Simulation summary

At the PBEsol level, Ba4Mo2S7O [#12] shows a bulk modulus of 74 GPa. At the PBEsol level, Rb2CaCl2I2 [#139] shows a bulk modulus of 17 GPa. At the MEAM (force field) level, Cr5Mn [C2/m] shows a bulk modulus of 180 GPa. At the PBEsol level, AlGa3P2As2 [I4/mmm] shows a bulk modulus of 91 GPa. According to PET-MAD-S 1.6 (machine-learned potential), ordered W0.5Mo0.5GeSi [#38] has a bulk modulus of 184 GPa. According to PBEsol, ZrSn3S4Se4 [#12] has a bulk modulus of 36 GPa. At the LDA level, GaF3 [#166] shows a bulk modulus of 133 GPa. In experiments on GaF3 (R-3c), the bulk modulus is 28 GPa (powder, angle-dispersive X-ray diffraction up to 10 GPa). According to PET-OMAD-S+D3(BJ) (machine-learned potential), MgHgPbSiP4 [#82] has a bulk modulus of 70 GPa. According to r²SCAN, Fe5Co3Pt2 [#123] has a bulk modulus of 207 GPa. At the SevenNet-l3i5 (machine-learned potential) level, RuNiGaAl [#47] shows a bulk modulus of 178 GPa. According to PET-OMAD-S (machine-learned potential), Li2BaAsP [#42] has a bulk modulus of 45 GPa. At the PET-OMAD-S+D3(BJ) (machine-learned potential) level, Bi2Te2S [C2/m] shows a bulk modulus of 46 GPa. At the PET-MAD-S 1.6+D3(BJ) (machine-learned potential) level, RaSb2O6 [#162] shows a bulk modulus of 89 GPa. At the PBEsol level, CrRh8 [I4/mmm] shows a bulk modulus of 295 GPa. According to EAM (force field), Co5Pd3 [#139] has a bulk modulus of 183 GPa. At the PBEsol level, W2PtAl3 [#166] shows a bulk modulus of 208 GPa. At the PBEsol level, Mo2RhNi [#47] shows a bulk modulus of 279 GPa. At the SevenNet-0 (machine-learned potential) level, ordered YSc2Al0.5In1.5N5 [#5] shows a bulk modulus of 172 GPa. At the MACE-MPA-0 (machine-learned potential) level, RuRh2Co2 [#156] shows a bulk modulus of 246 GPa. At the r²SCAN level, Y2Cu3AlGa [#8] shows a bulk modulus of 88 GPa. According to MACE-MPA-0 (machine-learned potential), Ti3NbAl8 [Cm] has a bulk modulus of 132 GPa. According to PBEsol, ScHfCuGa [#216] has a bulk modulus of 115 GPa. At the PET-OMat-S+D3(BJ) (machine-learned potential) level, Cs2Rb2AgAuP2 [C2] shows a bulk modulus of 20 GPa. At the MACE-MPA-0 (machine-learned potential) level, La2YScO6 [R3] shows a bulk modulus of 119 GPa.